First-principles data

Compound & Symmetry & Functional & Average volume per atom [Å^3/atom] & experimental value \\
\hline
Zr$_4$H & P3m1 & r2SCAN & 19.5 & - \\
bismuth sulfate & C2/c & r2SCAN & 14.3 & - \\
Ga$_2$InTe$_3$ & C2/m & r²SCAN+rVV10 & 34.0 & - \\
PdCs$_8$I$_6$ & Fm$\bar{3}$m & r²SCAN+rVV10 & 59.7 & - \\
Li3CuHgZnSnSiS8 & P2 & r2SCAN & 20.7 & - \\
SnSi$_9$ & I$\bar{4}$ & r²SCAN+rVV10 & 21.2 & - \\
Sc$_2$LiNaTe$_4$ & P3m1 & r²SCAN+rVV10 & 27.1 & - \\
CsAgPH & Pnma & r2SCAN & 27.4 & - \\
Li2MnTe2 & P-3m1 & r2SCAN & 23.5 & - \\
TcMg$_{16}$As$_7$N$_{24}$ & Pm & r²SCANh & 12.0 & - \\
barium monogermanide & Cmcm & r2SCAN & 33.1 & volume = 32.45 Å³/atom (diffraction) \\
Zn$_4$Rh$_4$Ba$_3$ & I$\bar{4}$3m & r2SCAN & 22.2 & - \\
Ga$_{18}$PtNi$_8$S$_{36}$ & C2/m & r²SCAN+rVV10 & 19.5 & - \\
YAgCs$_2$Br$_4$Cl$_2$ & I4/mmm & r²SCAN+rVV10 & 33.2 & - \\
Ti$_2$Be$_4$Sr$_9$BaN$_{12}$ & P4/nmm & r2SCAN & 16.8 & - \\
PdNiF$_8$ & C2 & r²SCAN+rVV10 & 11.2 & - \\